Calculated properties

| Crystal | Space group | System | Theory | Remark | Computed E_gap [eV] | expt. |
|---|---|---|---|---|---|---|
| yttrium scandium indium nitride YSc2In3N6 | No. 8 | - | B3LYP | - | 2.88 | - |
| rutile-type silicon(IV) oxide | - | +1.5% uniaxial strain along [100] | HSE06@PBE | - | 7.45 | unstrained SiO2 (P42/mnm): optical gap = 8.75 eV (single crystal, 290 K, optical absorption threshold) |
| potassium hexachloromolybdate(IV) | No. 225 | - | HSEsol | - | 0.00 | - |
| Mo-Ni-Sn compound MoNi2Sn | No. 225 | +0.5% biaxial strain in the (001) plane | DFT (PBEsol) | - | 0.00 | - |
| Si3C5 | P-43m | -2.25% biaxial strain in the (001) plane | DFT (PBE) | - | 1.12 | - |
| scandium indium nitride Sc2InN3 | No. 164 | -2.4% biaxial strain in the (0001) plane | r2SCAN meta-GGA | - | 1.24 | - |
| cubic lead hafnium oxide | - | - | DFT-LDA | - | 2.28 | PbHfO3 (perovskite, Pbam): band gap = 3.4 eV (optical measurement) |
| Lu2Ge2O5 | No. 164 | at 4 GPa | PBE0@PBE | - | 2.10 | - |
| PTaF8 | Cmmm | - | r2SCAN meta-GGA | - | 2.65 | - |
| Fe-Co compound Fe7Co | No. 187 | at 4 GPa | DFT-LDA | - | 0.00 | - |
| indium gallium zinc oxide | No. 74 | started as Imma (form 1) | DFT (PBE) | - | 1.69 | InGaZnO4 (R-3m): band gap = 3.5 eV (single crystal) |
| HfTe2 | P-3m1 | - | AM05 | - | 0.00 | - |
| hafnium zirconium carbide Hf2ZrC3 | No. 164 | on the lattice of Hf2TiC3 | DFT (PBEsol) | - | 0.00 | - |
| GaB4P5 | No. 8 | - | HSE06@PBE | - | 1.16 | - |
| scandium indium gallium sulfide Sc2InGaS6 | No. 187 | - | HSE06 hybrid DFT | - | 1.23 | - |
| Pt-Zn compound PtZn | No. 194 | - | revTPSS | - | 0.00 | - |
| Rb2SeCl3I3 | R3m | at 2 GPa | HSE06 hybrid DFT | - | 1.82 | - |
| lanthanum lutetium aluminum oxide LaLuAl2O6 | No. 14 | - | HSE03 | - | 4.58 | - |
| magnesium cadmium zinc oxide Mg2CdZn2O5 | No. 160 | - | rSCAN | - | 1.04 | - |
| ordered Sc0.75In0.25N | No. 15 | - | PBEsol0 | - | 2.82 | - |
| Na6GeWO8 | No. 3 | on the lattice of Na6SnWO8 | HSE06 hybrid DFT | - | 4.60 | - |
| cubic calcium titanium trioxide | No. 221 | - | PBE0 | - | 4.07 | CaTiO3 (Pnma): band gap = 3.5 eV (approximate value) |
| Zn2Mg2S3Se | No. 156 | - | BLYP+D3 | - | 2.18 | - |
| LaNiHgSi | Cmmm | on the lattice of LaNiZnSi | r2SCAN meta-GGA | - | 0.00 | - |
| rubidium lanthanum tin oxide RbLaSn2O6 | No. 123 | -0.75% biaxial strain in the (100) plane | HSE06@PBE | - | 3.11 | - |
| Sr2OI2 | Cmmm | - | SCAN | - | 2.91 | - |
| Sc5AlN6 | C2/m | - | DFT (PBEsol) | doubtful: the gap is so narrow that the bands may be crossed or inverted | 0.07 | - |
| potassium sodium iron fluoride KNaFeF4 | No. 107 | at 3 GPa | PBE0 | - | 4.09 | - |
| cubic double perovskite AlSr2SbO6 | - | +2.25% uniaxial strain along [110], other dimensions held | HSE06@PBE | - | 3.35 | - |
| Ga3Al3NAs5 | Pmm2 | +1.6% biaxial strain in the (001) plane, other dimensions held | DFT (PBE) | - | 0.48 | - |
| zirconium chloride | No. 13 | - | PBE+D2 | - | 3.55 | - |
| Ti3SiO8 | No. 12 | -1% biaxial strain in the (001) plane | GW (G₀W₀@PBE) | - | 2.95 | - |